Within SevenNet-l3i5 (machine-learned potential), Mn3Pt4Ni4 (space group Immm) (-0.75% biaxial strain in the (001) plane) (remark: not the ground state; doubtful: it relaxed to a cell whose proportions differ from the given one's by over 8%) is found to have a volume of 13.3 Å³ per atom. Within DFT-PBEsol, Ga4In3Sb3As4 (space group R3m) (under 3 GPa pressure) is found to have a volume of 26.3 Å³ per atom. ZnAgGd2 (space group P4/mmm) (under biaxial strain of +1% in the (001) plane) was studied in DFT-r2SCAN, where its magnetic moment equals 3.75 μB per atom. BiInSe2 (space group R3m) (ordered, space group R3m, 55% unlike pairs) was studied in DFT-r2SCAN, where its density equals 6.647 g/cm³, its mean distance to the nearest neighbour equals 2.888 Å, its lattice constant a equals 8.399 Å and its lattice constant c equals 23.64 Å. Measurements on AlCuS2 (I-42d) find a volume of 18.57 Å³/atom (diffraction). AlCuS2 (space group R3m) was studied in AM05, where its volume equals 18.5 Å³ per atom. In the lab, Cu3AsS4 (Pmn21) shows a volume of 18.46 Å³/atom (diffraction). Cu3AsS4 (space group P-43m) was studied in DFT-PBEsol, where its volume equals 17.9 Å³ per atom. Within mBEEF, Al8P2As4BiSb (space group I-42m) (remark: doubtful: it includes the strain energy of another functional's geometry) is found to have a formation energy of -0.51 eV per atom. C5H12O4 (space group I-4) (at 8 GPa) was studied in MS-B86bl, where its hole mass (harmonic mean over directions) equals 2.002 m_e. Cd3HgS2Se2 (space group R3m) was studied in TASK, where its calculated band gap equals 1.21 eV. Within DFT-PBEsol, UCo2Ni2Sn (space group Imm2) (+2.4% biaxial strain in the (100) plane) is found to have a longest distance from Sn to its first shell of neighbours of 3.024 Å and a strain normal to the (100) plane of -2.413 %. Within MACE-MPA-0 (machine-learned potential), AlZnMg2 (space group P2_1/m) (ordered, space group P21/m, 100% unlike pairs) is found to have an energy relative to the Amm2 order of 1.056 meV/atom. Cu2AgPSe4 (space group I-42m) was studied in DFT-HSE06, where its calculated smallest direct gap equals 1.445 eV and its hole mass (harmonic mean over directions) equals 0.322 m_e. Within DFT-PBEsol, AuPd4 (space group I4/mmm) is found to have a volume of 15.0 Å³ per atom. Within WC, Al6Ga2Rh (space group P-62m) is found to have a volume of 16.5 Å³ per atom. Within r2SCAN+D3(BJ), C8H6I4 (space group P-1) (at 1.5 GPa) is found to have a volume of 15.2 Å³ per atom. As measured, unstrained In2O3 (bixbyite) has a band gap of 2.7 eV (approximate, at zone centre, ARPES). Within HSE06@PBE, Rh2O3(II)-type In2O3 (applied [001]–[010] shear of +2.4%) is found to have a calculated band gap of 2.40 eV. Within PET-OMat-S (machine-learned potential), V5Ru4Ni (space group P4/mmm) is found to have a bulk modulus of 223 GPa. Within vdW-DF-C09, PdK2S2 (space group Cmc2_1) is found to have a calculated band gap of 1.10 eV. Within DFT-PBEsol, Ti5Co6Nb (space group Cmmm) (under 2 GPa pressure) is found to have a calculated band gap of 0.00 eV. PbSnGe4Si10 (space group Amm2) (under biaxial strain of +1.5% in the (010) plane) was studied in r2SCANh, where its calculated band gap equals 0.93 eV. LaLuAl2O6 (space group P4/mmm) was studied in DFT-HSE06, where its formation energy equals -3.33 eV per atom. Within MACE-MPA-0 (machine-learned potential), AlZnTi (space group P6_3/mmc) is found to have a bulk modulus of 117 GPa. Within DFT-r2SCAN, Co4AsP3S4 (space group Cm) is found to have a lattice constant a of 8.945 Å, a lattice constant b of 6.790 Å, a lattice constant c of 7.016 Å, a density of 5.356 g/cm³, a mean distance to the nearest neighbour of 2.209 Å and a β of the conventional cell of 129.3 °. Within SCAN, KCsS (space group Pnma) is found to have an electron effective mass of 0.31 electron masses.